Formula & Space group & Case & Method & Remark & Result & observed \\
\hline
TaSiC2 & P63mc & neutral C vacancy (next to 3 Si and 1 Ta), 32-atom cell & PBEsol & - & mean outward shift of the defect site's first shell of neighbours -0.113 Å; largest shift of a host atom 0.323 Å & - \\
SnSiO4 & Cmmm & neutral Sn-on-Si antisite, under +1.5% of biaxial strain in the (010) plane ({110} on the underlying tetragonal axes), 24-atom cell & LDA & - & calculated widest gap near the Fermi level 1.662 eV; calculated gap between filled and empty levels 1.662 eV & - \\
ordered Ge0.5Si0.5C & P3m1 & V_C^0 center (next to 4 Ge), biaxially strained by -1% in the (0001) plane, cell of 32 atoms & PBEsol & doubtful & net spin moment of the cell 0.433 μB; largest spin moment on one atom 0.111 μB & - \\
ordered Sc0.6Al0.4N & C2/m & (100) surface plane, 13.9 Å slab & PBE & - & calculated band gap 0.98 eV & - \\
ordered Mg0.5Zn0.5O & Pmc2_1 & - & r²SCAN & - & energy of formation -2.25 eV/atom & - \\
ordered Sn0.1Ge0.1Si0.8 & R3m & Al_Sn center, substitution level 1/4 & PBEsol & doubtful: the moment doesn't fit the electron count, so bands are partly filled on this k-mesh & net spin moment of the cell 0.557 μB; largest spin moment on one atom 0.036 μB & - \\
manganous oxide & R-3m & V_O^0 center, O-rich environment, 28 atoms per supercell & LAK & doubtful: it includes the strain energy of another functional's geometry & defect formation energy 5.00 eV & - \\
In2GaAl2Sb5 & R3m & (11-20) surface, 4.5 Å film & PBE & - & mean distance to the nearest neighbour 2.704 Å; distance between the film's outermost nuclei 3.165 Å; shortest distance between two atoms 2.642 Å & - \\
ZnMgCd2Cl8 & - & two-dimensional (2D) nanosheet & PBE & - & energy of formation -1.32 eV/atom & - \\
rutile tin(IV) oxide & - & (100) surface plane, 4.8 Å slab & HSE06@PBE & - & ionization energy 9.34 eV & SnO2 (P42/mnm): ionisation energy 8.6 eV \\
ScHO2 & Cmc2_1 & N_O center (3-fold site), N doping level: 25% & LDA & - & net spin moment of the cell 1 μB; largest spin moment on one atom 0.731 μB & - \\
WTe2 & - & I substituting for Te in a sheet, under +2% of biaxial strain in its plane, 12.5% I & PBEsol & doubtful & work function 3.73 eV & - \\
ordered Ge0.25Si0.75 & Pm & V_Ge^0 center (site 3 of 3), 24-atom simulation cell & HSE06@PBE & doubtful: the cells may differ in a second way, such as a distortion that only some of them made, so their differences needn't come from the stated change & calculated widest gap near the Fermi level 0.755 eV; calculated gap between filled and empty levels 0.755 eV & - \\
NiH & Fm-3m & (001) surface, 5.6 Å film & PW91 & doubtful: it includes the strain energy of another functional's geometry & surface energy 1.23 J/m2 & - \\
RhRu3 & Cmcm & (001) surface plane, 8.6 Å slab & PBE & - & work function 5.07 eV & - \\
Ti4Ni4Si3Ge & P-43m & - & PBEsol & - & volume 14.1 Å³/atom & - \\
In2CdSeS3 & P1 & - & MACE-MPA-0+D3(BJ) (machine-learned potential) & - & energy of formation -0.64 eV/atom & - \\
Pb2Sn4Se3Te3 & P2/m & Ga substituting for Pb (next to 2 Se and 4 Te), 1 in 4 & PET-MAD-S 1.6 (machine-learned potential) & - & substitution energy 0.66 eV & - \\
ordered Be5Hf0.5Zr0.5 & P6/mmm & - & LDA & - & volume 9.8 Å³/atom & - \\
MoW3Se5STe2 & Pm & - & r2SCAN+D3(BJ) & - & mean distance from S to its 3 nearest neighbours 2.417 Å; mean distance from Se to its 3 nearest neighbours 2.536 Å & - \\
Sn2HfS5Se & P3m1 & Te_Se center, substitution level 1/4 & optB86b-vdW & doubtful: it includes the strain energy of another functional's geometry & substitution energy 0.77 eV & - \\
NiCoFe2 & Cmcm & - & PBE & - & calculated band gap 0.00 eV & - \\
ZnMgGe2O6 & C2/c & - & PBEsol & - & mean electron mass 0.31 m_e & - \\
TiGe2O6 & C2 & - & PBEsol & - & density 3.499 g/cm³; mean distance to the nearest neighbour 1.754 Å; lattice constant a 9.531 Å; lattice constant b 4.983 Å; lattice constant c 5.780 Å; β of the conventional cell 91.51 ° & - \\
ordered In0.5Ga0.5Sb & P3m1 & - & PBEsol & doubtful & shear modulus (Hill average) 23.14 GPa; Young's modulus (Hill average) 59.54 GPa; elastic constant C11 77.41 GPa; elastic constant C12 33.39 GPa; elastic constant C13 25.04 GPa; elastic constant C33 97.14 GPa & - \\
GaCu2ScO4 & P-3m1 & (11-20) surface plane, 6.2 Å slab & r2SCAN+D3(BJ) & - & ionization energy 4.47 eV & - \\
CrAlZnS4 & Imma & - & PBE & - & density 3.561 g/cm³; mean distance to the nearest neighbour 2.370 Å; lattice constant a 7.101 Å; lattice constant b 7.114 Å; lattice constant c 10.06 Å; mean distance from Cr to its 6 nearest neighbours 2.414 Å & - \\
cesium silicofluoride & Fm-3m & (110) surface plane, 9.4 Å slab & LDA & - & calculated band gap 6.39 eV & - \\
alpha-cristobalite silicon(IV) oxide & - & (100) surface plane, 5.0 Å slab & PBEsol & - & calculated smallest direct gap 5.717 eV & bulk SiO2 (P42/mnm): optical gap 8.75 eV (single crystal, 290 K, optical absorption threshold) \\
SnTaS4 & P2/m & two-dimensional (2D) nanosheet, 3-layer & LDA & - & calculated band gap 0.00 eV & - \\
BiBr3 & C2/m & sheet, 1 layer & PBEsol+D3(BJ) & - & hole mass (harmonic mean over directions) 2.669 m_e & - \\
cubic lanthanum sesquioxide & - & Ti_La center (site 2 of 2), substitution level 1/16 & PBE & - & lattice constant a 11.29 Å; mean distance from the doped site to its 6 nearest neighbours 2.175 Å; change in volume per atom -2.947 % & - \\